Calculations on perovskite KCoF3 (cell parameters taken from KCrF3) with DFT (PBE) yield a near-Fermi-level density of states (DOS, window half-width ≈ 0.2 eV) of 0.998 states/eV per atom, a near-EF spin polarization of -100 % and a largest local magnetic moment (spin contribution) of 2.818 Bohr magnetons. As measured, unstrained KCoF3 (perovskite, Pm-3m) has an ordered moment of 3.3 μB (for Co).

With PET-OMat-S+D3(BJ) (machine-learned potential), we obtain for orthorhombic WMo3S8 (No. 25) (+1.2% biaxial strain parallel to (010)) a cell volume per atom of 18 Å^3/atom.

Calculations on Ba3Sr3Mn2N6 (P-6) with revPBE yield a near-Fermi-level density of states (DOS, window half-width ≈ 0.4 eV) of 0.432 states/eV per atom, a near-EF spin polarization of 62.86 % and a largest local magnetic moment (spin contribution) of 1.177 Bohr magnetons.

Calculations on hexagonal SnGe (No. 194) with PET-OMAD-S (machine-learned potential) yield a Debye temperature derived from elastic moduli of 180.1 K.

With PBE+D3(BJ), we obtain for Ga4Al4P7As (P3m1) (-0.5% uniaxial strain along [0001]) an orientationally averaged effective hole mass (harmonic average) of 0.297 mₑ.

With r2SCAN meta-GGA, we obtain for trigonal Al2PSb (No. 156) (ε_[11-20] = -1.5%, uniaxial) a unit-cell parameter a of 4.101 angstrom, a c-axis length of 6.802 angstrom, a calculated density of 3.500 g/cc, a mean nearest-neighbour (NN) spacing of 2.449 angstrom, a shortest center-to-vertex distance in the Sb coordination polyhedron of 2.583 angstrom and a largest Sb–ligand distance in the first coordination shell of 2.663 angstrom.

Calculations on rock-salt HfN (Fm-3m) with DFT-LDA yield a cell volume per atom of 11 Å^3/atom. As measured, it has a volume of 11.53 Å³/atom (diffraction).

With DFT (PBEsol), we obtain for tetragonal Mg4SeTe3 (No. 115) (-0.75% biaxial strain parallel to (100)) a strain energy of 0.662 meV/atom and an average in-plane stress (σxx + σyy)/2 (tensile > 0) of -0.432 GPa.

With MACE-MPA-0 (machine-learned potential), we obtain for CaIn2C2 (P2/m) a lowest zone-center optical phonon frequency (negative if imaginary) of -135.8 cm-1.

With DFT (PBEsol), we obtain for orthorhombic AlGaB2N4 (No. 38) (ε_[001] = -1%, uniaxial) a calculated VBM–CBM gap of 3.1 eV.

With DFT (PBE), we obtain for NaCl-type SrO a ΔHf of -3.0 eV per atom. As measured, it has a formation enthalpy of -141.2 kcal/mol, or -3.062 eV/atom.

Calculations on Cr4MnFeB4 (P4/m) (on the lattice of Mo4MnFeB4) with DFT (PBEsol) yield a mean nearest-neighbour (NN) spacing of 2.122 angstrom and an average distance from the Cr site to its 6 nearest neighbors of 2.310 angstrom.

With MACE-MPA-0 (machine-learned potential), we obtain for cubic Hf3N4 (remark: without LO-TO splitting) a top zone-centre optical mode of 643 cm-1.

With PET-MAD-S 1.6 (machine-learned potential), we obtain for orthorhombic Al4PAs2Sb (No. 25) (remark: without LO-TO splitting) a top zone-centre optical mode of 408 cm-1.

With DFT (PBE), we obtain for rhombohedral BiAlO3 (No. 160) (uniaxial strain ∥ [11-20]: +1.5%, transverse dimensions constant) (remark: doubtful) an electron band mass of 0.33 mₑ.

With DFT-LDA, we obtain for B2 CsH a cell volume per atom of 24 Å^3/atom. Measurements on CsH (Fm-3m) find a volume of 32.40 Å³/atom (diffraction).